Computed values

| Compound | Space group | System | expt. | Method | Remark | Result |
|---|---|---|---|---|---|---|
| BaSrTi2O6 | I4mm | -1.2% biaxial strain in the (001) plane | - | r2SCAN | - | lattice constant a 5.521 Å; lattice constant c 8.102 Å; density 5.603 g/cm³; mean distance to the nearest neighbour 2.074 Å; shortest distance from O to its first shell of neighbours 1.859 Å; longest distance from O to its first shell of neighbours 2.192 Å |
| Pt2PdNiSi4 | Pm | -0.5% biaxial strain in the (010) plane | - | LDA | - | lattice constant a 5.392 Å; lattice constant b 3.520 Å; lattice constant c 5.824 Å; density 10.03 g/cm³; mean distance to the nearest neighbour 2.355 Å; shortest distance from Pt to its first shell of neighbours 2.334 Å |
| Bi6TeSe5 | P3m1 | - | - | PBE+D3(BJ) | - | lattice constant a 4.253 Å; lattice constant c 22.86 Å; density 8.237 g/cm³; mean distance to the nearest neighbour 2.966 Å |
| monoclinic PtSnSe4 | P2/c | under uniaxial strain of -0.8% in the [010] direction | - | rev-vdW-DF2 | - | lattice constant a 5.867 Å; lattice constant b 7.579 Å; lattice constant c 6.554 Å; density 7.213 g/cm³; mean distance to the nearest neighbour 2.565 Å; shortest distance from Sn to its first shell of neighbours 2.715 Å |
| monoclinic Ge3Si3C | Cm | under uniaxial strain of -1% in the [001] direction | - | PBEsol | - | lattice constant a 12.35 Å; lattice constant b 3.691 Å; lattice constant c 11.06 Å; density 4.155 g/cm³; mean distance to the nearest neighbour 2.136 Å; shortest distance from Si to its first shell of neighbours 1.917 Å |
| orthorhombic Al6Ni3Rh2Pt | Pmm2 | +1.5% equibiaxial strain in (100) | - | PBEsol | - | lattice constant a 2.841 Å; lattice constant b 5.927 Å; lattice constant c 9.178 Å; density 7.938 g/cm³; mean distance to the nearest neighbour 2.540 Å; shortest distance from Rh to its first shell of neighbours 2.552 Å |
| rock-salt PbSe | Fm-3m | - | a = 6.13 Å (cubic), density = 8.1 g/cm³ (clausthalite, 288 K) | PBEsol | - | lattice constant a 6.099 Å; density 8.379 g/cm³; mean distance to the nearest neighbour 3.049 Å; shortest distance from Se to its first shell of neighbours 3.049 Å; longest distance from Se to its first shell of neighbours 3.049 Å |
| ScGaO3 | Pnma | +1.5% uniaxial strain along [001] | - | PBE | - | lattice constant a 5.360 Å; lattice constant b 7.568 Å; lattice constant c 5.131 Å; density 5.191 g/cm³; mean distance to the nearest neighbour 2.011 Å; shortest distance from Ga to its first shell of neighbours 1.974 Å |
| monoclinic SnVAs2Cl2 | P2/m | under 0.5 GPa pressure | - | rVV10 | - | lattice constant a 5.596 Å; lattice constant b 3.292 Å; lattice constant c 7.792 Å; density 4.791 g/cm³; mean distance to the nearest neighbour 2.478 Å; shortest distance from As to its first shell of neighbours 2.438 Å |
| tetragonal Co2TbP2 | P4/nmm | - | - | PBE | - | lattice constant a 3.921 Å; lattice constant c 9.068 Å |
| zeta-Zn13Fe | - | -1% equibiaxial strain in (001) | Zn13Fe (C2/m): a = 13.408, b = 7.605, c = 5.074 Å (X-ray diffraction, on the paper's own axes); unstrained Zn13Fe (monoclinic, C2/m): density = 7.18 g/cm³ | PBE | - | lattice constant a 10.62 Å; lattice constant b 7.541 Å; lattice constant c 5.150 Å; density 7.430 g/cm³; mean distance to the nearest neighbour 2.577 Å; shortest distance from Zn to its first shell of neighbours 2.572 Å |
| orthorhombic CdTi2Si | Pmmm | - | - | PBEsol | - | lattice constant a 2.859 Å; lattice constant b 3.817 Å; lattice constant c 5.854 Å; density 6.141 g/cm³; mean distance to the nearest neighbour 2.719 Å |
| rhombohedral Li2Br3 | R-3c | - | - | PBEsol | - | lattice constant a 6.855 Å; lattice constant c 16.55 Å; density 3.751 g/cm³; mean distance to the nearest neighbour 2.593 Å; shortest distance from Br to its first shell of neighbours 2.593 Å; longest distance from Br to its first shell of neighbours 2.735 Å |
| Ag4Cr3FeO8 | R-3m | - | - | PBE+U | - | lattice constant a 6.061 Å; lattice constant c 17.84 Å |
| CuMg4P3 | P-6m2 | at 1 GPa | - | r2SCAN | - | lattice constant a 4.466 Å; lattice constant c 8.517 Å; density 2.863 g/cm³; mean distance to the nearest neighbour 2.522 Å; mean distance from the Mg site to its first shell of neighbours 2.866 Å |
| orthorhombic MnCd2O4 | Fmmm | - | - | PBEsol | - | lattice constant a 5.155 Å; lattice constant b 5.156 Å; lattice constant c 11.82 Å; density 7.265 g/cm³; mean distance to the nearest neighbour 1.961 Å; shortest distance from O to its first shell of neighbours 1.823 Å |
| tetragonal SnMnAg2S4 | I-42m | +2% equibiaxial strain in (001) | unstrained SnMnAg2S4 (agmantinite, orthorhombic, Pmn21): density = 4.574 g/cm³ (natural mineral, from X-ray cell) | PBEsol | - | lattice constant a 5.674 Å; lattice constant c 11.31 Å; density 4.720 g/cm³; mean distance to the nearest neighbour 2.420 Å; shortest distance from Ag to its first shell of neighbours 2.495 Å; longest distance from Ag to its first shell of neighbours 2.495 Å |
| Cd5Sn | R32 | -1% biaxial strain in the (0001) plane | - | PBEsol | - | lattice constant a 5.240 Å; lattice constant c 16.39 Å; density 8.703 g/cm³; mean distance to the nearest neighbour 3.010 Å; shortest distance from Sn to its first shell of neighbours 3.026 Å; longest distance from Sn to its first shell of neighbours 3.247 Å |
| tetragonal Mn5CuO8 | I-4m2 | - | - | PBE+U | - | lattice constant a 5.898 Å; lattice constant c 9.218 Å |
| trigonal AlB3N2P2 | P3m1 | - | - | PBEsol | - | lattice constant a 3.030 Å; lattice constant c 10.00 Å; density 3.119 g/cm³; mean distance to the nearest neighbour 1.791 Å |
| LiMnF3 | P213 | - | - | PBEsol | not the ground state | lattice constant a 6.094 Å; density 3.489 g/cm³; mean distance to the nearest neighbour 1.961 Å |
| PbHfO2S | P4/mmm | - | - | PBE | - | lattice constant a 4.128 Å; lattice constant c 5.198 Å; density 8.432 g/cm³; mean distance to the nearest neighbour 2.342 Å; shortest distance from Hf to its first shell of neighbours 2.064 Å; longest distance from Hf to its first shell of neighbours 2.064 Å |
| GaNbO4 | C2/m | - | a = 12.66, b = 3.792, c = 6.615 Å (diffraction, on the paper's own axes) | PBEsol | - | lattice constant a 12.54 Å; lattice constant b 3.789 Å; lattice constant c 6.613 Å; density 5.038 g/cm³; mean distance to the nearest neighbour 1.884 Å; β of the conventional cell 108.0 ° |
| trigonal Ge2SbGaTe5 | P3m1 | - | - | rev-vdW-DF2 | - | lattice constant a 4.200 Å; lattice constant c 16.73 Å; density 6.335 g/cm³; mean distance to the nearest neighbour 2.929 Å; shortest distance from Ge to its first shell of neighbours 2.936 Å; longest distance from Ge to its first shell of neighbours 3.001 Å |
| cubic TiO2 | Fd-3m | under 1.5 GPa pressure | TiO2 (rutile, P42/mnm) at ambient pressure: density = 4.26 g/cm³ (white pigment) | PBE | - | lattice constant a 8.359 Å; density 1.816 g/cm³; mean distance to the nearest neighbour 1.810 Å; shortest distance from O to its first shell of neighbours 1.810 Å; longest distance from O to its first shell of neighbours 1.810 Å; change in volume -1.591 % |
| CsErSe4 | P4/nbm | -0.8% uniaxial strain along [001] | - | PBEsol | not the ground state | lattice constant a 6.143 Å; lattice constant c 8.917 Å; density 6.081 g/cm³; mean distance to the nearest neighbour 2.695 Å; shortest distance from Er to its first shell of neighbours 2.937 Å; longest distance from Er to its first shell of neighbours 2.937 Å |
| hexagonal SiO2 | P6_222 | - | a = 4.999, c = 5.459 Å (β-quartz), density = 2.53 g/cm³ (β-quartz, high-temperature phase) | PBE | - | lattice constant a 5.106 Å; lattice constant c 5.585 Å; density 2.374 g/cm³; mean distance to the nearest neighbour 1.623 Å |
| orthorhombic ordered Ge0.375Si0.625 | Cmm2 | under uniaxial strain of +1.6% in the [010] direction | - | r2SCAN | - | lattice constant a 7.797 Å; lattice constant b 7.932 Å; lattice constant c 5.487 Å; density 3.507 g/cm³; mean distance to the nearest neighbour 2.381 Å; shortest distance from Si to its first shell of neighbours 2.365 Å |
| rhombohedral ZrSi2N4 | R3m | +2.4% equibiaxial strain in (0001) | - | PBEsol | - | lattice constant a 5.862 Å; density 4.656 g/cm³; mean distance to the nearest neighbour 1.875 Å; longest distance from N to its first shell of neighbours 2.166 Å |
| orthorhombic LiSbCr2O6 | Cmm2 | - | - | PBE+U | - | lattice constant a 7.192 Å; lattice constant b 7.735 Å; lattice constant c 4.525 Å |
| trigonal Mn4SrBa3O12 | P-3m1 | - | - | PBE | not the ground state | lattice constant a 5.663 Å; lattice constant c 9.336 Å; density 5.836 g/cm³; mean distance to the nearest neighbour 2.114 Å |
| kappa-phase CoRe4Hf9 | - | - | - | PBE | - | lattice constant a 8.563 Å; lattice constant c 8.466 Å |